monoclinic OSSi2Sr6 (No. 12) by B1WC -> V/N 29 A^3/atom
trigonal NiPRh (No. 157), As dopant on a P site (3-fold site), 1 in 9 by r2SCAN meta-GGA -> energy of substitution 0.7 eV
AgCd2GaS4 (I-42m), Al substituting for Cd, 1 in 8 by HSE06 hybrid DFT -> calculated largest Eg near the Fermi energy 2.027 eV, calculated energy separation between the highest filled and lowest empty states 0.000 eV; vs experiment: undoped AgCd2GaS4 (Pmn21): band gap = 2.15 eV (300 K)
L12 PdCu3 (Pm-3m), Ru substituting for Cu, 1 in 24 by r2SCAN meta-GGA (remark: doubtful) -> DOS near EF (about ±0.4 eV) 0.385 states/eV per atom, total spin magnetic moment of the cell 2.66 Bohr magnetons, largest local magnetic moment (spin contribution) 1.773 Bohr magnetons
orthorhombic LaMgNO(100) surface (No. 29), 8.5 Å film by HSE06 hybrid DFT -> ionization potential 4.0 eV
Pd5NiGeSi2 (Amm2), (010) surface, 5.6 Å film by HSE06 hybrid DFT (remark: doubtful: it includes the strain energy of another functional's geometry) -> surface energy 1.5 J/m²
hexagonal In3Te3Y10 (No. 189), neutral In vacancy, 32-atom cell, from the pure elements by HSE06 hybrid DFT (remark: doubtful: it includes the strain energy of another functional's geometry) -> E_f 3.1 eV
trigonal Al6CoCu2Rh (No. 156) by r2SCAN meta-GGA -> E_form -0.5 eV atom⁻¹